Calculated properties

1. rhodium aluminide in P-6m2: r2SCAN meta-GGA (remark: without LO-TO splitting) top zone-centre optical mode 362 cm-1
2. MoWS4 in P-6m2, +2% (0001) biaxial strain, out-of-plane dimension fixed: DFT-LDA (remark: without LO-TO splitting) top zone-centre optical mode 463 cm-1
3. α-cristobalite SiO2 in P41212, -1% uniaxial strain along [001]: SevenNet-l3i5 (machine-learned potential) (remark: without LO-TO splitting) top zone-centre optical mode 1168 cm-1; vs experimental value: unstrained SiO2 (P41212): highest zone-centre phonon = 1196 cm⁻¹ (powder, infrared spectroscopy)
4. LaInSeTe in R3m: DFT (PBE) (remark: without LO-TO splitting) top zone-centre optical mode 145 cm-1
5. β-silicon carbide, -1.2% uniaxial deformation along [001]: MACE-MPA-0 (machine-learned potential) (remark: without LO-TO splitting) top zone-centre optical mode 748 cm-1; vs experimental value: unstrained SiC (3C (zinc blende), F-43m): highest zone-centre phonon = 797.5 cm⁻¹ (292 K, FTIR reflectance)
6. MgZn2Te3 in Imm2, +2% biaxial strain in the (001) plane: DFT (PBEsol) (remark: without LO-TO splitting) top zone-centre optical mode 250 cm-1
7. Ga4SeS3 in P3m1: PBE+D3(BJ) (remark: without LO-TO splitting) top zone-centre optical mode 350 cm-1
8. SiGe in Pmma, (100) plane strained biaxially by +2.4%: PET-MAD-S 1.6 (machine-learned potential) (remark: without LO-TO splitting) top zone-centre optical mode 469 cm-1; vs experimental value: Si0.5Ge0.5 (diamond-type random alloy, Fd-3m): highest zone-centre phonon = 490 cm⁻¹ (film, 300 K, Raman scattering)